Calculated properties

Calculations on orthorhombic FeSi2 with HSE06 hybrid DFT yield a Debye temperature of 779 K. In experiments on it, the Debye temperature is 618 K (β, powder, 300 to 850 K, from temperature dependence of Mössbauer absorption area, Mössbauer f-factor).

Calculations on cubic ZnTe (F-43m, #216) with DFT-LDA yield an elastic tensor component C33 of 78.0 GPa, an elastic tensor component C44 of 35.1 GPa and an elastic tensor component C66 of 35.1 GPa. Measurements on it find a C44 of 31.2 GPa (cubic).

With DFT (PBEsol), we obtain for orthorhombic Rb(H2SeO3)(HSeO3) (P212121, #19) a cell length a of 5.918 Å, a length of lattice vector b of 6.255 Å and a lattice parameter c of 17.774 Å. Experiment gives it a = 5.919, b = 6.252, c = 17.951 Å (diffraction, on the paper's own axes).

With r2SCAN0, we obtain for Na2Ga2GeS6 (Fdd2) an average volume per atom of 23.6 Å3/atom. Experimentally, it has a volume of 23.31 Å³/atom (293 K, diffraction).

Calculations on rock-salt KI (structure from r2SCAN with the rVV10 vdW correction) with B3LYP yield a calculated Eg of 5.39 eV. Experiment gives it a band gap of 6.2 eV (rocksalt).

With PBE+D3, we obtain for zinc-blende AgI a cell length a of 6.503 Å. In the lab, it shows a = 6.47 Å (cF8).

Calculations on B2 LaMg with HSE06 hybrid DFT yield an average volume per atom of 31.6 Å3/atom. When it is measured, the volume is 31.05 Å³/atom (diffraction).

With HSEsol, we obtain for monoclinic CuO (C2/c, #15) a calculated Eg of 2.49 eV.

Calculations on triclinic BaPd(IO3)4 (P1, #1) with optB86b-vdW yield a calculated Eg of 1.91 eV. Experimentally, it has a band gap of 1.97 eV (UV-vis diffuse reflectance).

With PBE0, we obtain for monoclinic CrCl3 (C2/m, #12) a Cr spin moment of 2.76 μ_B. In the lab, CrCl3 (R-3) shows an ordered moment of 2.86 μB (for Cr, at 5.5 K, by neutron diffraction, on a single crystal).

Calculations on CsErZnSe3 (Cmcm) with optB86b-vdW yield an average volume per atom of 29.1 Å3/atom. Experiment gives CsErZnSe3 (Cmcm) a volume of 29.45 Å³/atom (153 K, diffraction).

With BEEF-vdW, we obtain for full-Heusler Ni2HfSn (Fm-3m) a cell length a of 6.304 Å. Measurements on Ni2HfSn (Fm-3m) find a = 6.24 Å (diffraction).